Task: estimate the LDA result for In2Al2N3P (space group Pmm2) (+1.5% uniaxial strain along [100]).
Answer: cell parameter a 3.440 Å, b lattice parameter 3.510 Å, c-axis lattice parameter 9.677 Å, mass per unit volume 5.068 g/cc, average nearest-neighbour interatomic distance 2.039 Å and shortest N–X distance (X in the first shell) 1.931 Å

Q: What does r2SCAN give for MgZnO2 (space group P-3m1) (-1.2% uniaxial strain along [11-20])?
A: The cell parameter a is 2.995 Å, the c-axis lattice parameter is 14.71 Å, the mass per unit volume is 5.344 g/cc, the average nearest-neighbour interatomic distance is 2.102 Å, the shortest Mg–X distance (X in the first shell) is 2.086 Å and the longest Mg–X distance (X = first-shell neighbor) is 2.123 Å.

Q: What does PBEsol give for cubic BaSrFeBiO$_6$ (space group F$\bar{4}$3m) (remark: not the ground state)?
A: The cell parameter a is 8.185 Å, the mass per unit volume is 7.096 g/cc, the average nearest-neighbour interatomic distance is 2.113 Å, the shortest O–X distance (X in the first shell) is 1.873 Å and the longest O–X distance (X = first-shell neighbor) is 1.873 Å.

Q: What does PBE+D3(BJ) give for trigonal Bi$_2$Se (space group P$\bar{3}$m1)?
A: The cell parameter a is 4.175 Å, the c-axis lattice parameter is 24.05 Å, the mass per unit volume is 9.091 g/cc, the average nearest-neighbour interatomic distance is 3.019 Å, the shortest Se–X distance (X in the first shell) is 2.937 Å and the longest Se–X distance (X = first-shell neighbor) is 3.233 Å.

Q: What does PBEsol give for orthorhombic ordered Cd$_{0.5}$Zn$_{0.5}$F$_2$ (space group Cmmm) (under uniaxial strain of -1% in the [100] direction)?
A: The cell parameter a is 6.896 Å, the b lattice parameter is 7.005 Å, the c-axis lattice parameter is 3.327 Å, the mass per unit volume is 5.244 g/cc, the average nearest-neighbour interatomic distance is 2.059 Å and the shortest F–X distance (X in the first shell) is 1.981 Å.

Q: What does PBEsol give for orthorhombic SiC$_3$ (space group Imm2) (under uniaxial strain of +2% in the [100] direction)?
A: The cell parameter a is 2.834 Å, the b lattice parameter is 9.417 Å, the c-axis lattice parameter is 4.906 Å, the mass per unit volume is 3.253 g/cc, the average nearest-neighbour interatomic distance is 1.626 Å and the shortest Si–X distance (X in the first shell) is 1.843 Å.

Q: What does PBEsol give for NaAgGa8 (space group C2/m) (remark: doubtful)?
A: The cell parameter a is 11.33 Å.

Task: estimate the r2SCAN result for monoclinic Nb$_3$AsP$_2$ (space group C2) (biaxially strained by +2.4% in the (100) plane).
Answer: cell parameter a 4.749 Å, b lattice parameter 11.83 Å, c-axis lattice parameter 7.721 Å, mass per unit volume 6.746 g/cc, average nearest-neighbour interatomic distance 2.562 Å and longest As–X distance (X = first-shell neighbor) 2.667 Å

Task: estimate the r2SCAN result for příbramite (copper antimony diselenide) (biaxially strained by -1.5% in the (001) plane).
Answer: cell parameter a 6.297 Å, b lattice parameter 3.933 Å, c-axis lattice parameter 15.26 Å, mass per unit volume 6.033 g/cc, average nearest-neighbour interatomic distance 2.440 Å and shortest Cu–X distance (X in the first shell) 2.382 Å

Q: What does PBE+U give for monoclinic double perovskite Pb$_2$CoTeO$_6$ (space group P2$_1$/c)?
A: The cell parameter a is 5.773 Å, the b lattice parameter is 5.727 Å, the c-axis lattice parameter is 9.904 Å and the lattice angle β of the conventional cell is 125.5 degrees.
Measurements on it find a = 5.715 Å (5 K, neutron powder diffraction, on the paper's own axes).

Task: estimate the PBEsol result for monoclinic Ta$_6$CN$_5$ (space group P2/m).
Answer: cell parameter a 5.365 Å, b lattice parameter 3.113 Å, c-axis lattice parameter 7.584 Å, mass per unit volume 15.31 g/cc, average nearest-neighbour interatomic distance 2.174 Å and lattice angle β of the conventional cell 90.18 degrees

Q: What does PBE give for tetragonal TaMoIn$_6$ (space group P4/mmm)?
A: The cell parameter a is 4.228 Å, the c-axis lattice parameter is 9.391 Å, the mass per unit volume is 9.553 g/cc, the average nearest-neighbour interatomic distance is 2.990 Å, the shortest Ta–X distance (X in the first shell) is 2.990 Å and the longest Ta–X distance (X = first-shell neighbor) is 3.184 Å.

Q: What does PBE give for orthorhombic ordered Hf$_{0.25}$Zr$_{0.75}$O$_2$ (space group Pmm2)?
A: The cell parameter a is 3.617 Å, the b lattice parameter is 7.233 Å, the c-axis lattice parameter is 5.278 Å, the mass per unit volume is 6.976 g/cc, the average nearest-neighbour interatomic distance is 2.075 Å and the shortest O–X distance (X in the first shell) is 2.070 Å.

Task: estimate the PBE+D3(BJ) result for trigonal Ti$_2$Pt$_3$Se$_{10}$ (space group P$\bar{3}$m1) (biaxially strained by -1.2% in the (0001) plane).
Answer: cell parameter a 3.632 Å, c-axis lattice parameter 26.75 Å, mass per unit volume 7.994 g/cc, average nearest-neighbour interatomic distance 2.527 Å, shortest Se–X distance (X in the first shell) 2.495 Å and longest Se–X distance (X = first-shell neighbor) 2.580 Å

Q: What does r2SCAN give for monoclinic Hf$_3$CN$_2$ (space group P2$_1$/m) (biaxially strained by +1% in the (001) plane)?
A: The cell parameter a is 5.639 Å, the b lattice parameter is 3.253 Å, the c-axis lattice parameter is 7.833 Å, the mass per unit volume is 13.30 g/cc, the average nearest-neighbour interatomic distance is 2.262 Å and the shortest C–X distance (X in the first shell) is 2.245 Å.

Task: estimate the PBE result for orthorhombic ditantalum pentoxide (Ta$_2$O$_5$) (space group Pmmn) (under uniaxial strain of -0.5% in the [001] direction).
Answer: cell parameter a 3.872 Å, b lattice parameter 13.14 Å, c-axis lattice parameter 3.886 Å, mass per unit volume 7.422 g/cc, average nearest-neighbour interatomic distance 1.934 Å and shortest Ta–X distance (X in the first shell) 1.904 Å
Experiment gives unstrained Ta2O5 (rhombic) a density of 8.2 g/cm³.

Task: estimate the PBE result for hexagonal Zn$_4$InGaO$_7$ (space group P6$_3$/mmc).
Answer: cell parameter a 3.330 Å, c-axis lattice parameter 33.37 Å, mass per unit volume 5.783 g/cc, average nearest-neighbour interatomic distance 2.001 Å, shortest Zn–X distance (X in the first shell) 1.988 Å and longest Zn–X distance (X = first-shell neighbor) 2.023 Å
In the lab, Zn4InGaO7 (P63/mmc) shows a = 3.285, c = 32.906 Å (single crystal, single-crystal XRD).

Task: estimate the PBE+D3(BJ) result for monoclinic ordered MoS$_{1.5}$Se$_{0.25}$Te$_{0.25}$ (space group Pm).
Answer: cell parameter a 5.542 Å, b lattice parameter 3.205 Å, c-axis lattice parameter 12.40 Å, mass per unit volume 5.902 g/cc, average nearest-neighbour interatomic distance 2.438 Å and lattice angle β of the conventional cell 90.02 degrees

Q: What does PBEsol give for CoNiAl2 (space group P2/m) (+1.5% biaxial strain in the (010) plane)?
A: The cell parameter a is 4.229 Å, the b lattice parameter is 2.662 Å, the c-axis lattice parameter is 4.728 Å, the mass per unit volume is 5.769 g/cc, the average nearest-neighbour interatomic distance is 2.499 Å and the shortest Al–X distance (X in the first shell) is 2.499 Å.

Task: estimate the r2SCAN result for monoclinic ordered Sn$_{0.6}$Si$_{0.4}$ (space group Cm) (biaxially strained by -3% in the (001) plane).
Answer: cell parameter a 13.84 Å, b lattice parameter 4.197 Å, c-axis lattice parameter 10.61 Å, mass per unit volume 4.998 g/cc, average nearest-neighbour interatomic distance 2.500 Å and shortest Sn–X distance (X in the first shell) 2.539 Å

Q: What does PBEsol give for diamond-cubic Ge (space group Fd-3m)?
A: The cell parameter a is 5.674 Å, the mass per unit volume is 5.282 g/cc and the average nearest-neighbour interatomic distance is 2.457 Å.
Experiment gives it a = 5.658 Å (diamond, table headed low temperature) and a density of 5.32 g/cm³ (fcc, 293 K).

Task: estimate the PBEsol result for Bi1 Fe2 O6 Ti1 (space group R3) (external pressure of 1.5 GPa) (remark: not the ground state).
Answer: cell parameter a 5.281 Å, c-axis lattice parameter 14.10 Å, mass per unit volume 6.795 g/cc, average nearest-neighbour interatomic distance 1.974 Å, shortest Fe–X distance (X in the first shell) 1.942 Å and longest Fe–X distance (X = first-shell neighbor) 2.171 Å

Q: What does PBEsol give for rhombohedral ordered LiTa$_{0.5}$Nb$_{0.5}$O$_3$ (space group R3)?
A: The cell parameter a is 5.130 Å, the c-axis lattice parameter is 13.78 Å, the mass per unit volume is 6.088 g/cc and the average nearest-neighbour interatomic distance is 1.926 Å.

Q: What does PBE give for rhombohedral PbSiC$_2$ (space group R3m) (biaxially strained by -3% in the (0001) plane)?
A: The cell parameter a is 3.316 Å, the c-axis lattice parameter is 17.21 Å, the mass per unit volume is 7.880 g/cc, the average nearest-neighbour interatomic distance is 1.959 Å, the shortest Si–X distance (X in the first shell) is 1.836 Å and the longest Si–X distance (X = first-shell neighbor) is 1.994 Å.

Q: What does PBEsol give for trigonal TiSi$_2$C$_3$ (space group P3m1) (under 5 GPa)?
A: The cell parameter a is 2.786 Å, the c-axis lattice parameter is 9.290 Å, the mass per unit volume is 3.726 g/cc, the average nearest-neighbour interatomic distance is 1.831 Å, the shortest C–X distance (X in the first shell) is 1.542 Å and the longest C–X distance (X = first-shell neighbor) is 1.678 Å.

Q: What does PBEsol give for rhombohedral ordered In$_{0.5}$GaAl$_{0.5}$Se$_3$ (space group R3)?
A: The cell parameter a is 6.561 Å, the c-axis lattice parameter is 17.71 Å, the mass per unit volume is 5.697 g/cc, the average nearest-neighbour interatomic distance is 2.540 Å, the shortest Se–X distance (X in the first shell) is 2.518 Å and the longest Se–X distance (X = first-shell neighbor) is 2.844 Å.

Q: What does PBE give for Sr2TiRuO6 (space group I4/m)?
A: The cell parameter a is 5.576 Å, the c-axis lattice parameter is 7.912 Å, the mass per unit volume is 5.673 g/cc and the average nearest-neighbour interatomic distance is 2.111 Å.

Q: What does PBE give for InGaPSb (space group R3m)?
A: The cell parameter a is 4.303 Å, the c-axis lattice parameter is 21.05 Å, the mass per unit volume is 4.976 g/cc and the average nearest-neighbour interatomic distance is 2.512 Å.

Task: estimate the PBEsol result for orthorhombic ordered Ga$_{0.75}$Al$_{0.25}$P (space group Amm2) (biaxially strained by +1.5% in the (001) plane).
Answer: cell parameter a 3.909 Å, b lattice parameter 7.817 Å, c-axis lattice parameter 10.73 Å, mass per unit volume 3.646 g/cc, average nearest-neighbour interatomic distance 2.369 Å and shortest Al–X distance (X in the first shell) 2.370 Å

Task: estimate the PBE result for rhombohedral ordered Al$_{0.5}$Ga$_{1.5}$O$_3$ (space group R3).
Answer: cell parameter a 4.996 Å, c-axis lattice parameter 13.49 Å, mass per unit volume 5.674 g/cc and average nearest-neighbour interatomic distance 1.925 Å

Q: What does r2SCAN give for famatinite-type Cu$_3$AsSe$_4$?
A: The cell parameter a is 5.566 Å, the c-axis lattice parameter is 11.06 Å, the mass per unit volume is 5.636 g/cc, the average nearest-neighbour interatomic distance is 2.393 Å, the shortest As–X distance (X in the first shell) is 2.454 Å and the longest As–X distance (X = first-shell neighbor) is 2.454 Å.
As measured, Cu3AsSe4 (I-42m) has a = 5.57, c = 10.957 Å (tetragonal, sphalerite-like) and a density of 5.61 g/cm³.

Q: What does PBEsol give for orthorhombic iron digermanide (FeGe$_2$) (space group Fmmm)?
A: The cell parameter a is 4.882 Å, the b lattice parameter is 8.229 Å, the c-axis lattice parameter is 8.254 Å, the mass per unit volume is 8.056 g/cc, the average nearest-neighbour interatomic distance is 2.492 Å and the shortest Ge–X distance (X in the first shell) is 2.515 Å.
Experiment gives FeGe2 (tetragonal, I4/mcm) a density of 7.7 g/cm³.